First-principles data

| Crystal | Space group | Case | Method | Remark | Result | experimental value |
|---|---|---|---|---|---|---|
| L12 InPt3 | Pm-3m | - | PBE | - | calculated density 17.53 g/cm^3; mean nearest-neighbour distance 2.862 angstrom; a-axis lattice constant 4.048 angstrom; mean distance between the indium site and the 12 closest atoms 2.862 angstrom | density 18.33 g/cm³ (yixunite), a = 3.992 Å (L1_2) |
| diamond (carbon) | - | - | PBEsol | - | cell volume per atom 5.6 Å^3/atom | volume 5.67 Å³/atom (283 K, diffraction) |
| In₂GaAlN₄ (indium gallium aluminum nitride) | I4̄ | - | PBE | doubtful: it includes the strain energy of another functional's geometry | formation energy -0.49 eV/atom | - |
| Ru₄Ge₃Si | R3 | -2.25% biaxial strain in the (0001) plane, other dimensions held | SevenNet-0+D3(BJ) (machine-learned potential) | - | E(ε) − E(0) 17.20 meV atom⁻¹; mean in-plane normal stress in the tension-positive convention -9.997 GPa | - |
| L12-ordered Cu₃Ag | - | -1% biaxial strain in the (001) plane | LDA | doubtful | Fermi velocity averaged over the Fermi surface 8.482 10⁵ m/s | - |
| HgZn₃S₂Se₂ | Pmm2 | - | r2SCAN | - | a-axis lattice constant 3.969 angstrom; length of lattice vector b 3.996 angstrom; cell length c 11.42 angstrom; calculated density 5.672 g/cm^3; mean nearest-neighbour distance 2.406 angstrom | - |
| Mg₄HfSiO₈ | F4̄3m | - | SCAN | - | direction-averaged hole mass mh (harmonic mean) 2.669 m₀ | - |
| Mg₂GeO₂Te₂ | Cm | - | r2SCAN | doubtful: it includes the strain energy of another functional's geometry | formation energy -1.37 eV/atom | - |
| ilmenite-type sodium metaniobate | - | +2% uniaxial strain along [11-20], other dimensions held | PET-OMat-S (machine-learned potential) | - | E(ε) − E(0) 2.985 meV atom⁻¹; longitudinal stress in uniaxial tension (+) or compression (−) 3.519 GPa | - |
| K2NiF4-type Sr₂ZrO₄ | - | - | PBE | - | cell volume per atom 15.9 Å^3/atom | - |
| TaNbC₂ (tantalum niobium carbide) | R3̄m | +2% uniaxial strain along [11-20] | PBE | - | calculated band gap 0.00 eV | - |
| Sc₆BiSb (scandium bismuth antimonide) | P6̄m2 | - | RPBE | - | cell volume per atom 24.0 Å^3/atom | - |